{"formula": "GeSi4C4Sn", "sg": "Cm, monoclinic", "xc": "DFT-PBE", "density of states within about 0.4 eV of the Fermi level [states/eV per atom]": 0.132}
{"formula": "TiTaC2", "sg": "R-3m, rhombohedral", "case": "neutral O at an interstitial site, 28-atom supercell", "xc": "DFT-PBE", "density of states within about 0.4 eV of the Fermi level [states/eV per atom]": 0.284}
{"formula": "Pd2Si", "sg": "Pnma, orthorhombic", "case": "Au dopant on a Pd site (4-fold site), sublattice concentration 1/16", "xc": "DFT-PBE", "density of states within about 0.4 eV of the Fermi level [states/eV per atom]": 0.183}
{"formula": "NiZnAs2Te2", "sg": "Pmn2_1, orthorhombic", "xc": "DFT-r2SCAN", "density of states within about 0.4 eV of the Fermi level [states/eV per atom]": 0.235}
{"formula": "Cu2Sb", "sg": "P4/nmm", "case": "Sn substituting for Sb, 25% Sn", "xc": "DFT-PBEsol", "density of states within about 0.4 eV of the Fermi level [states/eV per atom]": 0.298}
{"formula": "CoFe7N2", "sg": "P4/mmm", "xc": "DFT-r2SCAN", "density of states within about 0.4 eV of the Fermi level [states/eV per atom]": 0.735, "spin polarisation near the Fermi level [%]": -77.11, "largest spin moment on one atom [μB]": 3.088}
{"formula": "Si5Ge3Sn2", "sg": "R3m, rhombohedral", "case": "Mn dopant on a Si site (site 2 of 5), 20% Mn-doped", "xc": "DFT-PBEsol", "density of states within about 0.4 eV of the Fermi level [states/eV per atom]": 0.346}
{"formula": "Hf3TiC2N2", "sg": "P4mm, tetragonal", "case": "F dopant on a N site (next to 2 Hf and 4 Ti), sublattice concentration 1/8", "xc": "AM05", "density of states within about 0.4 eV of the Fermi level [states/eV per atom]": 0.254}
{"formula": "rhombohedral Sb", "sg": "R-3m", "xc": "DFT (LDA)", "remark": "doubtful: the k-mesh, or the interpolation on it, may be too coarse", "density of states within about 0.4 eV of the Fermi level [states/eV per atom]": 0.186}
{"formula": "face-centered cubic Ru", "xc": "DFT-PBEsol", "density of states within about 0.4 eV of the Fermi level [states/eV per atom]": 1.063, "Drude plasma energy (mean over directions) [eV]": 10.70, "resistivity times mean free path, ρλ (mean over directions) [10⁻¹⁶ Ω m²]": 3.468, "experimental value": "Ru (P63/mmc): product of resistivity and mean free path 5.06 10⁻¹⁶ Ω m² (film, by Fuchs' model, Fuchs-Sondheimer fit of resistivity against thickness)"}
{"formula": "SnC", "sg": "R3m", "case": "neutral Cu interstitial, 32-atom cell", "xc": "PBE+D3(BJ)", "density of states within about 0.4 eV of the Fermi level [states/eV per atom]": 0.121}
{"formula": "Cd3GeS4", "sg": "R3m, rhombohedral", "case": "In dopant on a Ge site, sublattice concentration 1/4", "xc": "rSCAN", "density of states within about 0.4 eV of the Fermi level [states/eV per atom]": 0.080}
{"formula": "TaVTe5Se3", "sg": "P1, triclinic", "xc": "TPSS", "density of states within about 0.4 eV of the Fermi level [states/eV per atom]": 0.303, "spin polarisation near the Fermi level [%]": -10.14, "largest spin moment on one atom [μB]": 0.821}
{"formula": "LiNiP2O7", "sg": "C2, monoclinic", "xc": "DFT-r2SCAN", "density of states within about 0.4 eV of the Fermi level [states/eV per atom]": 0.237, "spin polarisation near the Fermi level [%]": 19.51, "largest spin moment on one atom [μB]": 0.980}
{"formula": "LaFe4P12", "sg": "Im-3", "case": "neutral P vacancy, 34-atom cell", "xc": "DFT-r2SCAN", "density of states within about 0.4 eV of the Fermi level [states/eV per atom]": 0.176}
{"formula": "Ti2NF2Br", "sg": "Pmmm, orthorhombic", "case": "Te dopant on a Br site, 16.7% Te-doped", "xc": "DFT-PBE", "density of states within about 0.4 eV of the Fermi level [states/eV per atom]": 0.362}